DFT results

Measurements on FLi (Fm-3m) find a shear modulus of 51.5 GPa (treated as isotropic solid), a Young's modulus of 110 GPa, a Poisson's ratio of 0.214, a C11 of 114.4 GPa (298 K, ultrasonic pulse superposition) and a C12 of 47.6 GPa (NaCl structure, single crystal, 298 K, adiabatic, ultrasonic). HSEsol gives rock-salt FLi an isotropic shear modulus of 57.3 GPa, an isotropic Young's modulus of 138 GPa, an isotropic Poisson ratio ν of 0.206, an elastic stiffness constant C11 of 138 GPa, an elastic stiffness constant C12 of 48.7 GPa and an elastic stiffness constant C13 of 48.7 GPa. When CaFeSi2O6 (C2/c) is measured, the shear modulus is 61 GPa (hedenbergite, single crystal, 298 K, isotropic aggregate value). r2SCAN+rVV10 predicts that CaFeSi2O6 (C2/c) has an isotropic shear modulus of 58.9 GPa, an isotropic Young's modulus of 153 GPa, an isotropic Poisson ratio ν of 0.297, an elastic stiffness constant C11 of 228 GPa, an elastic stiffness constant C12 of 97.8 GPa and an elastic stiffness constant C13 of 74.9 GPa. Experimentally, CaMgO6Si2 (C2/c) has a shear modulus of 64.9 GPa (diopside, single crystal, 298 K, isotropic average), a Young's modulus of 170 GPa (diopside, sintered bioceramic) and a Poisson's ratio of 0.26 (diopside). DFT (PBEsol) predicts that diopside (CaMgO6Si2) (C2/c) has an isotropic shear modulus of 66.8 GPa, an isotropic Young's modulus of 166 GPa, an isotropic Poisson ratio ν of 0.242, an elastic stiffness constant C11 of 200 GPa, an elastic stiffness constant C12 of 71.8 GPa and an elastic stiffness constant C13 of 56.9 GPa. When HfC (Fm-3m) is measured, the shear modulus is 195 GPa (B1 NaCl, 298 K), the Young's modulus is 420 GPa (rocksalt, 298 K), the Poisson's ratio is 0.166 (NaCl type, 298 K, sample density 11.94 g/cm3, not fully dense), the C11 is 500 GPa (B1 NaCl, 298 K) and the C12 is 114 GPa (B1 NaCl, 298 K). vdW-DF2 predicts that rock-salt HfC (Fm-3m) has an isotropic shear modulus of 166 GPa, an isotropic Young's modulus of 397 GPa, an isotropic Poisson ratio ν of 0.195, an elastic stiffness constant C11 of 445 GPa, an elastic stiffness constant C12 of 103 GPa and an elastic stiffness constant C13 of 103 GPa. As measured, MgTi2O5 (Cmcm) has a Young's modulus of 250 GPa (298 K). rev-vdW-DF2 gives karrooite (MgTi2O5) (Cmcm) an isotropic shear modulus of 73.2 GPa, an isotropic Young's modulus of 192 GPa, an isotropic Poisson ratio ν of 0.309, an elastic stiffness constant C11 of 312 GPa, an elastic stiffness constant C12 of 150 GPa and an elastic stiffness constant C13 of 106 GPa. PBE+U gives BaMn2P2 (I4/mmm) an isotropic shear modulus of 26.4 GPa, an isotropic Young's modulus of 66.9 GPa, an isotropic Poisson ratio ν of 0.268, an elastic stiffness constant C11 of 112 GPa, an elastic stiffness constant C12 of 14.3 GPa and an elastic stiffness constant C13 of 25.7 GPa. LAK predicts that huntite-type B4Fe3GdO12 has an isotropic shear modulus of 58.2 GPa, an isotropic Young's modulus of 157 GPa, an isotropic Poisson ratio ν of 0.347, an elastic stiffness constant C11 of 317 GPa, an elastic stiffness constant C12 of 171 GPa and an elastic stiffness constant C13 of 103 GPa. BEEF-vdW gives skutterudite As3Co (Im-3) an isotropic shear modulus of 80.1 GPa, an isotropic Young's modulus of 191 GPa, an isotropic Poisson ratio ν of 0.190, an elastic stiffness constant C11 of 223 GPa, an elastic stiffness constant C12 of 42.1 GPa and an elastic stiffness constant C13 of 42.1 GPa.